Simulation summary

1. δ-MoN in P63mc, -2% biaxial strain in the (0001) plane: PET-OMat-S (machine-learned potential) cell volume per atom 9.8 Å^3/atom; vs lab value: unstrained MoN (P63mc): volume = 10.01 Å³/atom (diffraction)
2. ordered MoSe₁.₅Te₀.₅ in P3m1, no. 156, uniaxial strain ∥ [112̄0]: +1.2%: PBE+D3(BJ) cell volume per atom 20.9 Å^3/atom
3. MgHgF4 in Cmmm, -1.6% biaxial strain in the (100) plane: CHGNet 0.3.0 (machine-learned potential) cell volume per atom 14.2 Å^3/atom
4. ZrSi₄Ge₅ in I4̄m2, no. 119: PET-OMAD-S (machine-learned potential) cell volume per atom 22.5 Å^3/atom
5. Ni₂MnSb in P4/mmm, no. 123, ordered P4/mmm structure with 33% unlike-atom pairs: DFT (LDA) cell volume per atom 13.3 Å^3/atom; vs lab value: Ni2MnSb (Fm-3m): volume = 13.50 Å³/atom (diffraction)
6. RuWNb₂O₈ in Cmm2, no. 35, biaxial ε_∥ = +2%, (001) plane: PET-OMat-S (machine-learned potential) cell volume per atom 12.1 Å^3/atom
7. Bi₂Zn₃S₂Cl₈ in C2/m, no. 12, biaxial ε_∥ = -1.5%, (001) plane: PBE+D3(BJ) cell volume per atom 23.3 Å^3/atom
8. orthorhombic MgSiN₂, biaxial ε_∥ = -1.2%, (010) plane: DFT-PBEsol cell volume per atom 10.5 Å^3/atom